Calculated properties

Fe$_3$Pt [No. 123], in the MnFe$_3$ lattice
functional: PBEsol
average nearest-neighbor distance ⟨d$_{NN}$⟩: 2.364 Å
average of the 8 shortest interatomic distances from the Pt site: 2.507 Å

MoWS$_2$Se$_2$ [No. 6], -3% isotropic strain within the (001) plane
functional: SevenNet-l3i5+D3(BJ) (machine-learned potential)
minimum optical phonon frequency ω$_{min}$ at the Γ point (imaginary modes negative): 108.6 cm⁻¹

ordered MoS$_{1.75}$Se$_{0.25}$ [No. 8]
functional: r²SCAN+D3(BJ)
volume: 18.2 A^3/atom

PbSn$_2$Si$_2$ [No. 160]
functional: PBEsol
volume: 29.5 A^3/atom

AlCu [P-6m2], +2% uniaxial strain along [1-100]
functional: PET-MAD-S 1.6 (machine-learned potential)
minimum optical phonon frequency ω$_{min}$ at the Γ point (imaginary modes negative): 181.9 cm⁻¹

GaIn$_2$P$_3$ [No. 156]
functional: HSE06@PBE
computed energy band gap: 1.32 eV

ordered Sn$_{0.125}$Si$_{0.875}$ [No. 215]
functional: PET-MAD-S 1.6 (machine-learned potential)
volume: 21.8 A^3/atom

ordered Ga$_{0.5}$Al$_{0.5}$N [No. 31]
functional: PBE
a-axis lattice constant: 3.174 Å
b-axis length: 5.498 Å
lattice constant c: 5.140 Å
mass per unit volume: 4.618 g/cm^3
average nearest-neighbor distance ⟨d$_{NN}$⟩: 1.917 Å
minimum Ga–neighbor distance d$_{min}$: 1.956 Å

half-Heusler FeTaSb
functional: LDA
formation energy: -0.33 eV atom⁻¹

GaMnSe$_2$I [No. 10]
functional: LDA
remark: not the ground state
volume: 24.4 A^3/atom

spinel Al$_2$ZnSe$_4$, in the ZnMn$_2$Se$_4$ lattice
functional: PBEsol
computed lowest direct bandgap: 1.698 eV
expt.: unstrained Al2ZnSe4 (I-4): band gap 3.52 eV (13 K, optical energy gap)

Zn$_2$CdMgTe$_4$ [No. 6], -2.25% isotropic strain within the (001) plane
functional: HSE06
computed energy band gap: 1.98 eV

In$_2$Ca$_2$O$_5$ [No. 139]
functional: LDA
volume: 14.2 A^3/atom

Al2Te3 [R3], +3% shear strain between [1-100] and [0001]
functional: PBE
average nearest-neighbor distance ⟨d$_{NN}$⟩: 2.601 Å
shortest Te nearest-neighbour distance: 2.537 Å
maximum first-shell bond length around tellurium: 3.018 Å

Na2Ba6BiSbO12 [R-3]
functional: PBE
remark: doubtful: it includes the strain energy of another functional's geometry
formation energy: -2.19 eV atom⁻¹

CoCdO$_2$ [No. 47]
functional: LDA (VWN)
remark: doubtful: the run may have ended in a false, metastable or unconverged electronic or spin state
DOS within ~0.4 eV of E$_F$: 0.933 states/eV per atom